We ran hybrid DFT (HSE06) on Cu substituting for Ag (site 1 of 3) in SrAg6As2 (P4/mmm) (1 in 24) and found that its density of states within about 0.4 eV of the Fermi level is 0.250 states/eV per atom.
We ran DFT-PBEsol on BaMgGa3 (I-4m2) and found that its elastic constant C33 is 77.59 GPa, its elastic constant C44 is 45.26 GPa, its Poisson's ratio (Hill average) is 0.223, its longitudinal speed of sound in a polycrystal is 4.113 km/s, its transverse speed of sound in a polycrystal is 2.457 km/s and its elastic Debye temperature is 284.6 K.
When the Au4PtY5 (101) surface (P4/mmm, no. 123) (10.4 Å film) is calculated with DFT-PBEsol, the density of states within about 0.2 eV of the Fermi level is 0.748 states/eV per atom.
We ran DFT (r2SCAN) on In-site Pb (PbIn) (site 1 of 2) in ordered In0.5Al0.5P (Aem2, no. 39) (1 in 8) and found that its calculated widest gap near the Fermi level is 0.665 eV and its calculated gap between filled and empty levels is 0.000 eV. Measurements on In0.5Al0.5P (alloy, F-43m) find a smallest direct gap of 2.69 eV (film, 5 K).
When F6GaNiTl (P312, no. 149) is calculated with hybrid DFT (HSE06), the lattice constant a is 5.262 Å and the lattice constant c is 6.181 Å.
We ran DFT (r2SCAN) on the Ba2Cu4Zn5 (100) surface (C2/m, no. 12) (5.1 Å film) and found that its mean distance to the nearest neighbour is 2.650 Å, its distance between the film's outermost nuclei is 4.191 Å and its shortest distance between two atoms is 2.400 Å.
When Si-site Re (ReSi) in hexagonal pentatitanium trisilicide (1 in 12) is calculated with hybrid DFT (HSE06), the density of states within about 0.4 eV of the Fermi level is 0.480 states/eV per atom.
When a neutral missing O atom (VO) (site 1 of 2) in lead zirconate (PbZrO3) (Imma, no. 74) (30-atom cell) is calculated with hybrid DFT (HSE06) (remark: doubtful: the cells may differ in a second way, such as a distortion that only some of them made, so their differences needn't come from the stated change), the calculated widest gap near the Fermi level is 1.700 eV and the calculated gap between filled and empty levels is 1.408 eV.
We ran DFT (r2SCAN) on a neutral missing Sb atom (VSb) (site 2 of 3) in ordered InP0.5Sb0.5 (Pm, no. 6) (24-atom cell, from the pure elements) and found that its formation energy is 2.55 eV.
We ran DFT (r2SCAN) on a (001)-oriented film of Ge6Ta2Ti (about 14 Å thick ({0001} on the underlying hexagonal axes), with Nb for the outermost Ta) and found that its density of states within about 0.2 eV of the Fermi level is 0.647 states/eV per atom.
When a neutral missing Ge atom (VGe) (5-fold site) in Ge3MgRh4Sr2 (P-4m2, no. 115) (30-atom cell) is calculated with DFT-PBEsol, the density of states within about 0.4 eV of the Fermi level is 0.427 states/eV per atom.
We ran hybrid DFT (HSE06) on the (11-20) surface of Rb4PtAs2 (R-3m) (14.5 Å film) and found that its calculated band gap is 0.00 eV.
When NiPtZn3 (C2/c, no. 15) is calculated with MACE-MPA-0 (machine-learned potential), the shear modulus (Hill average) is 49.36 GPa, the Young's modulus (Hill average) is 132.2 GPa, the Poisson's ratio (Hill average) is 0.339, the longitudinal speed of sound in a polycrystal is 4.289 km/s, the transverse speed of sound in a polycrystal is 2.117 km/s and the elastic Debye temperature is 296.7 K.
When the Al6Fe5 (001) surface (Immm, no. 71) (5.9 Å film) is calculated with DFT-PBEsol, the surface energy is 2.15 J/m².
When a sheet of NiO2 (R-3m) (1 layer) is calculated with r2SCAN+D3(BJ), the electron effective mass is 0.99 electron masses.
When the Cl6NbRb (11-20) surface (R-3m, no. 166) (19.2 Å film) is calculated with HSE12s, the electron affinity is 5.08 eV.